Calculated properties

Al₂Fe₃Ge (P6/mmm); r²SCAN (remark: the magnetic order is undecided); maximum local moment m_max 2.08 Bohr magnetons; magnetization 0.75 T; absolute spin polarisation at the Fermi level 15 %; FM stabilisation energy against the most favourable competing order -0.2 meV per magnetic atom
MnNiO₄Ti (Imma); PBEsol; maximum local moment m_max 3.55 Bohr magnetons; magnetization 0.48 T; FM stabilisation energy against the most favourable competing order -148 meV per magnetic atom
Mn₂NiO₄ (Fdd2); r2SCAN+U+rVV10; maximum local moment m_max 3.31 Bohr magnetons; magnetization 0.00 T; FM stabilisation energy against the most favourable competing order -61 meV per magnetic atom [measured: Mn2NiO4 (Fd-3m): saturation moment per atom = 0.0943 μB (cation distribution parameter y = 0.80)]
MgFeVO5 (C2/c); r²SCAN; maximum local moment m_max 3.80 Bohr magnetons; magnetization 0.00 T; FM stabilisation energy against the most favourable competing order -157 meV per magnetic atom
CoFeTi₂ (Fm-3m); r²SCAN; maximum local moment m_max 1.46 Bohr magnetons; magnetization 0.21 T; absolute spin polarisation at the Fermi level 56 %
Fe2CuGe2 (Pmma); r²SCAN; maximum local moment m_max 2.37 Bohr magnetons; magnetization 0.00 T; absolute spin polarisation at the Fermi level 0.0 %; FM stabilisation energy against the most favourable competing order -34 meV per magnetic atom
Mn6Pd6Ge5 (P-62m); r²SCAN; maximum local moment m_max 3.91 Bohr magnetons; magnetization 1.04 T; absolute spin polarisation at the Fermi level 49 %; FM stabilisation energy against the most favourable competing order 40 meV per magnetic atom
Ca2CoAlO5 (C2); r2SCAN+U; maximum local moment m_max 2.91 Bohr magnetons; magnetization 0.00 T; FM stabilisation energy against the most favourable competing order -3 meV per magnetic atom
Sr2BiRuO6 (C2/m); r²SCAN; maximum local moment m_max 1.60 Bohr magnetons; magnetization 0.00 T; FM stabilisation energy against the most favourable competing order -35 meV per magnetic atom
Cr₂MnO₆ (P-31m); r2SCAN+U; maximum local moment m_max 2.96 Bohr magnetons; magnetization 0.98 T; absolute spin polarisation at the Fermi level 100 %; FM stabilisation energy against the most favourable competing order 9.8 meV per magnetic atom
B₆Fe₃Ni₂₀ (Fm-3m); r²SCAN (remark: the magnetic order is undecided); maximum local moment m_max 3.38 Bohr magnetons; magnetization 0.61 T; absolute spin polarisation at the Fermi level 16 %
Ni₂O₄Si spinel; r²SCAN; maximum local moment m_max 1.65 Bohr magnetons; magnetization 0.00 T; FM stabilisation energy against the most favourable competing order -4 meV per magnetic atom [measured: Ni2O4Si (Pnma): ordered moment = 2.08 μB (for Ni, the larger of two sites' moments, at 2 K, by neutron diffraction, on a powder)]
MnFe2GeO6 (R-3); r2SCAN+U; maximum local moment m_max 4.17 Bohr magnetons; magnetization 0.00 T; FM stabilisation energy against the most favourable competing order -208 meV per magnetic atom
I₅MnTi (P2/c); r2SCAN+U+rVV10; maximum local moment m_max 4.51 Bohr magnetons; magnetization 0.00 T; FM stabilisation energy against the most favourable competing order -1 meV per magnetic atom
Cl₆MnNiRb₂ (P4/mmm); r2SCAN+U+rVV10; maximum local moment m_max 4.40 Bohr magnetons; magnetization 0.00 T; FM stabilisation energy against the most favourable competing order -94 meV per magnetic atom
ZrMnFeRh5 (P4/mmm); r²SCAN; maximum local moment m_max 3.72 Bohr magnetons; magnetization 0.00 T; absolute spin polarisation at the Fermi level 0.0 %; FM stabilisation energy against the most favourable competing order -88 meV per magnetic atom